Computed values

DFT (LDA) predicts that ZnSiN₂ (zinc silicon nitride) [P6̄m2] has a density of electronic states g(E) within roughly 0.2 eV on either side of the Fermi level of 0.271 states/eV per atom, a mean magnitude of the group velocity on the Fermi surface of 5.139 10⁵ m/s, an elastic constant C11 of 346.7 GPa, an elastic constant C12 of 374.6 GPa, an elastic constant C13 of 3.96 GPa and an elastic constant C33 of 157.5 GPa.

DFT (PBE) predicts that a free-standing 2D crystal of AsGaP₂ (remark: doubtful) has an electron affinity (EA) of 5.17 eV.

DFT (LDA) gives a free-standing 2D crystal of MgP₂S₆Sn (both in-plane lattice constants changed by +1.6%) an ionisation energy of 5.89 eV.

DFT (r2SCAN) gives KVW2O9 [Cmmm] a net magnetization of 0.00 μB per atom.

DFT (PBE) predicts that BeO [P42/mnm] (+1% biaxial strain in the (001) plane) has a calculated E_gap of 6.96 eV. In experiments on unstrained BeO (wurtzite, P63mc), the band gap is 10.6 eV.

DFT (LDA) gives ordered Si₀.₅Ge₂.₅P₄ [Pm] a mean atomic volume of 22.0 Å³ per atom.

revTPSS gives TaV₂ [Fd3̄m] (cell parameters taken from ZrV₂) a density of states at the Fermi level of 1.994 states/eV per atom.

MACE-MPA-0 (machine-learned potential) predicts that NbO₄Ru [Cmmm] (+1.2% isotropic strain within the (001) plane) has a mean atomic volume of 11.8 Å³ per atom.

DFT (PBE) predicts that CaCd2P2 [P-3m1] has a calculated Eg (direct) of 0.823 eV. In the lab, it shows a band gap of 1.58 eV (powder, photoluminescence).

PET-OMAD-S (machine-learned potential) gives TiMo [Cmmm] a Hill-averaged shear modulus GH of 41.55 GPa, an E_Hill of 115.2 GPa, a νH of 0.387, a longitudinal wave speed cL in a polycrystal of 5.380 km/s, a polycrystalline transverse sound velocity of 2.312 km/s and an elastic Debye temperature θD of 312.9 K.

PET-OMAD-S (machine-learned potential) predicts that Be4SeTe3 [P-4m2] has a mean atomic volume of 20.8 Å³ per atom.

DFT (PBE) predicts that Na2Ba6BiAsO12 [R-3] (remark: doubtful: it includes the strain energy of another functional's geometry) has an E_form of -2.14 eV per atom.

DFT (PBEsol) predicts that B₃N₅Sb₂ [R3m] (uniaxial strain ε = -2% along [0001]) has a mean atomic volume of 9.3 Å³ per atom.

DFT (PBE) predicts that Pb2P2S7 [C2] (+1% uniaxial strain along [001], other dimensions held) (remark: doubtful: it relaxed to a cell whose proportions differ from the given one's by over 8%) has a hole conductivity effective mass (directional harmonic mean) of 1.084 m_e, a strain energy per atom of 0.453 meV/atom and a tension-positive uniaxial stress of 0.507 GPa.

WC predicts that Li₈SnO₆ (octalithium stannate) [R3̄] (at 9 gigapascals) has a mean atomic volume of 8.3 Å³ per atom. In the lab, Li8SnO6 (R-3) at ambient pressure shows a volume of 8.77 Å³/atom (diffraction).

PBE+D3(BJ) gives PtS₄Zr [P2/m] a mean atomic volume of 19.7 Å³ per atom.

DFT (PBE) gives ordered Hf₀.₅Ti₀.₅Si₂ [Amm2] (uniaxial strain ε = -0.5% along [001]) a first-shell Hf bond distance (max.) of 3.004 angstrom and a mean ε_trans of 0.103 %.

DFT (PBE) gives Pb₆S₃SeTe₂ [C2/m] (uniaxial [100] strain of +1.6%, laterally clamped) a calculated Eg (direct) of 0.616 eV.

DFT (PBE) predicts that V₂O₅ (vanadium pentoxide) [Cmmm] has a cell length a of 3.640 angstrom, a b of 12.31 angstrom, a unit cell dimension c of 3.642 angstrom, a theoretical density of 3.702 g/cm3 and a mean nearest-neighbour distance of 1.820 angstrom. Experimentally, V2O5 (rhombic, Pmmn) has a density of 3.357 g/cm³ (291 K).

PBE+D3(BJ) gives CrO₆W [Pm] (remark: doubtful) a CBM effective mass of 1.49 m_e.

DFT (r2SCAN) predicts that rutile cobalt(II) fluoride (-1.2% isotropic strain within the (001) plane) has a strain perpendicular to the (001) plane of 1.109 %.

SevenNet-0 (machine-learned potential) predicts that BiHf₂LiO₆ [R3] has an E_form of -2.75 eV per atom.

DFT (PBEsol) gives CoGe₆Ni₂ [I4/mmm] (+1% isotropic strain within the (001) plane) a density of electronic states g(E) within roughly 0.2 eV on either side of the Fermi level of 0.412 states/eV per atom, a strain energy per atom of 1.637 meV/atom and an avg. in-plane stress (+ = tension) of 1.586 GPa.

rigid-ion Morse (force field) gives tetragonal barium titanate (+1.5% isotropic strain within the (100) plane) (remark: doubtful) a mean atomic volume of 13.0 Å³ per atom. In experiments on unstrained BaTiO3 (P4mm), the volume is 12.86 Å³/atom (diffraction).